First-principles data

1. AlB2-type scandium diboride: GGA-PBEsol a-axis length 3.127 Å, cell length c 3.483 Å, mass density 3.749 g/cm^3, mean nearest-neighbour distance 2.039 Å, shortest B–neighbor distance in the first coordination shell 1.805 Å, largest B–ligand distance in the first coordination shell 1.805 Å [experimental value: a = 3.15, c = 3.52 Å (diffraction), density 3.665 g/cm³ (AlB2 type, calculated from lattice constants, X-ray)]
2. Al3NP2 in P3m1: r²SCAN a-axis length 3.609 Å, cell length c 8.959 Å, mass density 2.578 g/cm^3, mean nearest-neighbour distance 2.129 Å, shortest N–neighbor distance in the first coordination shell 1.890 Å, largest N–ligand distance in the first coordination shell 2.145 Å
3. YScAlN3 in P3m1, -3% isotropic strain within the (0001) plane: GGA-PBEsol a-axis length 3.084 Å, cell length c 7.806 Å, mass density 5.238 g/cm^3, mean nearest-neighbour distance 2.172 Å, shortest N–neighbor distance in the first coordination shell 2.098 Å, largest N–ligand distance in the first coordination shell 2.316 Å
4. beta-Sn in I41/amd, -1.6% biaxial strain in the (001) plane: GGA-PBEsol a-axis length 5.735 Å, cell length c 3.192 Å, mass density 7.511 g/cm^3, mean nearest-neighbour distance 2.976 Å, shortest Sn–neighbor distance in the first coordination shell 2.976 Å, largest Sn–ligand distance in the first coordination shell 3.192 Å [experimental value: unstrained Sn (white tin (tetragonal), I41/amd): density 7.31 g/cm³; unstrained Sn (white, I41/amd): a = 5.831, c = 3.176 Å]
5. TaRuN in P4/nmm: GGA-PBEsol a-axis length 2.999 Å, cell length c 7.866 Å, mass density 13.90 g/cm^3, mean nearest-neighbour distance 2.116 Å
6. B1 potassium fluoride: GGA-PBEsol a-axis length 5.309 Å, mass density 2.578 g/cm^3, mean nearest-neighbour distance 2.655 Å, shortest K–neighbor distance in the first coordination shell 2.655 Å, largest K–ligand distance in the first coordination shell 2.655 Å [experimental value: a = 5.344 Å (NaCl structure, 298 K), density 2.48 g/cm³ (cubic, 298 K)]
7. ScAlN2 in R-3m: GGA-PBEsol a-axis length 3.033 Å, cell length c 14.70 Å, mass density 4.252 g/cm^3, mean nearest-neighbour distance 2.111 Å, shortest Sc–neighbor distance in the first coordination shell 2.193 Å, largest Sc–ligand distance in the first coordination shell 2.193 Å
8. marcasite-type ruthenium diarsenide: GGA-PBEsol a-axis length 5.431 Å, lattice constant b 6.171 Å, cell length c 2.967 Å, mass density 8.381 g/cm^3, mean nearest-neighbour distance 2.434 Å, shortest Ru–neighbor distance in the first coordination shell 2.434 Å [experimental value: a = 5.41, b = 6.17 Å (on the paper's own axes), density 8.25 g/cm³ (anduoite (marcasite type))]
9. NaTlO2 in R-3m, at 1.5 GPa: GGA-PBEsol a-axis length 3.354 Å, cell length c 16.33 Å, mass density 8.124 g/cm^3, mean nearest-neighbour distance 2.334 Å, shortest O–neighbor distance in the first coordination shell 2.299 Å, largest O–ligand distance in the first coordination shell 2.438 Å [experimental value: NaTlO2 (R-3m) at ambient pressure: a = 3.35, c = 16.5 Å (powder, diffraction)]
10. B4PAsSb2 in I-42m: GGA-PBEsol a-axis length 4.929 Å, cell length c 9.937 Å, mass density 5.401 g/cm^3, mean nearest-neighbour distance 2.070 Å
11. HfNi2Si2 in Fmmm: GGA-PBEsol a-axis length 5.248 Å, lattice constant b 5.251 Å, cell length c 9.598 Å, mass density 8.841 g/cm^3, mean nearest-neighbour distance 2.365 Å, mean interatomic distance between hafnium and its 16 nearest neighbouring atoms 2.949 Å
12. α-magnesium hydride in P4_2/mnm, uniaxial strain ∥ [110]: -1%: GGA-PBEsol a-axis length 4.449 Å, cell length c 3.015 Å, mass density 1.465 g/cm^3, mean nearest-neighbour distance 1.917 Å, shortest Mg–neighbor distance in the first coordination shell 1.909 Å, largest Mg–ligand distance in the first coordination shell 1.950 Å [experimental value: unstrained MgH2 (tetragonal, P42/mnm): density 1.45 g/cm³ (298 K); unstrained MgH2 (α, rutile, P42/mnm): a = 4.501, c = 3.01 Å]
13. wurtzite cadmium selenide in P6_3mc: GGA-PBEsol a-axis length 4.307 Å, cell length c 7.030 Å, mass density 5.628 g/cm^3, mean nearest-neighbour distance 2.636 Å, shortest Cd–neighbor distance in the first coordination shell 2.636 Å, largest Cd–ligand distance in the first coordination shell 2.641 Å [experimental value: a = 6.05 Å, density 5.66 g/cm³ (cadmoselite, wurtzite type, X-ray density)]
14. gamma-TiCu in P4/nmm: GGA-PBEsol a-axis length 3.078 Å, cell length c 5.834 Å, mass density 6.694 g/cm^3, mean nearest-neighbour distance 2.565 Å [experimental value: a = 3.13, c = 5.91 Å (γ, tetragonal, X-ray powder diffraction); TiCu (amorphous): density 6.25 g/cm³]
15. zinc-blende BP in F-43m: GGA-PBEsol a-axis length 4.521 Å, mass density 3.003 g/cm^3, mean nearest-neighbour distance 1.958 Å, mean interatomic distance between phosphorus and its 4 nearest neighbouring atoms 1.958 Å [experimental value: a = 4.537 Å (zinc blende), density 2.966 g/cm³ (diamond-like)]
16. rock-salt ScS in Fm-3m: GGA-PBEsol a-axis length 5.152 Å, mass density 3.740 g/cm^3, mean nearest-neighbour distance 2.576 Å [experimental value: a = 5.165 Å (NaCl type), density 3.59 g/cm³ (pycnometry)]